Crystal & Symmetry & Case & Method & Remark & Result & observed \\
\hline
Cu2MgSiSe4 & P-3m1 & - & r²SCAN & - & electronic density of states near the Fermi level (within about 0.2 eV) 0.446 states/eV per atom & - \\
VWN2 & P4/mmm & cell parameters taken from ZrVN2 & AM05 & - & electronic density of states near the Fermi level (within about 0.2 eV) 0.842 states/eV per atom; mean magnitude of the group velocity on the Fermi surface 3.849 10⁵ m/s & - \\
cubic AlPt3 & - & - & revPBE & - & electronic density of states near the Fermi level (within about 0.2 eV) 0.710 states/eV per atom; mean magnitude of the group velocity on the Fermi surface 3.698 10⁵ m/s & - \\
Mn2SrAs2 & P-3m1 & - & PBEsol & not the ground state & electronic density of states near the Fermi level (within about 0.2 eV) 0.772 states/eV per atom; spin polarization P close to the Fermi level -11.49 %; largest atomic spin magnetic moment 2.365 μB & Mn2SrAs2 (trigonal CaAl2Si2-type, P-3m1): ordered moment 3.6 μB (for Mn, neutron diffraction) \\
PdCa & Pm-3m & cell parameters taken from CaHg & r²SCAN & - & electronic density of states near the Fermi level (within about 0.2 eV) 0.380 states/eV per atom & - \\
Nb2TaTiN4 & P4/mmm & P = 3 GPa & PW91 & - & electronic density of states near the Fermi level (within about 0.2 eV) 0.446 states/eV per atom & - \\
Cr2Te3 (chromium(III) telluride) & R-3 & (11-20) biaxial strain, ε = +1% & PBEsol & - & electronic density of states near the Fermi level (within about 0.2 eV) 0.320 states/eV per atom; spin polarization P close to the Fermi level 77.40 %; largest atomic spin magnetic moment 3.015 μB; E_strained − E_unstrained 1.302 meV/atom; average in-plane stress (σxx + σyy)/2 (tensile > 0) 0.885 GPa & Cr2Te3 (P-31c): ordered moment 2.78 μB (for Cr, the largest of three Cr sites, by neutron scattering, on a single crystal) \\
Zn2MnLa & P4/mmm & -2.25% biaxial strain in (001), no Poisson relaxation & r²SCAN & - & electronic density of states near the Fermi level (within about 0.2 eV) 0.640 states/eV per atom; mean magnitude of the group velocity on the Fermi surface 4.580 10⁵ m/s; spin polarization P close to the Fermi level -2.26 %; largest atomic spin magnetic moment 3.690 μB & - \\
RuPdSi & P-62m & cell parameters taken from PdNiSi & PBEsol & - & electronic density of states near the Fermi level (within about 0.2 eV) 0.891 states/eV per atom; spin polarization P close to the Fermi level -2.54 %; largest atomic spin magnetic moment 0.057 μB & - \\
Hf2SiC & P4/mmm & - & r²SCAN & - & electronic density of states near the Fermi level (within about 0.2 eV) 0.135 states/eV per atom; GH 105.6 GPa; modulus of elasticity (Hill average) 260.1 GPa; elastic stiffness c11 304.9 GPa; elastic stiffness c12 123.2 GPa; elastic stiffness c13 60.45 GPa & - \\
InSb & P4/mmm & started as Cmmm & PBE & - & electronic density of states near the Fermi level (within about 0.2 eV) 0.543 states/eV per atom; mean magnitude of the group velocity on the Fermi surface 9.497 10⁵ m/s; structural energy difference relative to the P4/mmm form 0.00 meV/atom & - \\
AgSbF2Br2 & P4mm & +0.5% biaxial strain in the (001) plane & PBE+D3(BJ) & - & electronic density of states near the Fermi level (within about 0.2 eV) 0.079 states/eV per atom; E_strained − E_unstrained 0.091 meV/atom; average in-plane stress (σxx + σyy)/2 (tensile > 0) 0.269 GPa & - \\
AlMg & R-3m & cell parameters taken from InAl & PBEsol & - & electronic density of states near the Fermi level (within about 0.2 eV) 0.425 states/eV per atom; mean magnitude of the group velocity on the Fermi surface 11.74 10⁵ m/s & - \\
WNbTe4 & P-6m2 & +2% [1-100] uniaxial strain, lateral dimensions fixed & LDA & - & electronic density of states near the Fermi level (within about 0.2 eV) 0.562 states/eV per atom & - \\
InCaGe & P-62m & - & r²SCAN & doubtful & electronic density of states near the Fermi level (within about 0.2 eV) 0.302 states/eV per atom & - \\
GaInMg & I-4m2 & - & PBEsol & - & electronic density of states near the Fermi level (within about 0.2 eV) 0.441 states/eV per atom; mean magnitude of the group velocity on the Fermi surface 12.35 10⁵ m/s & - \\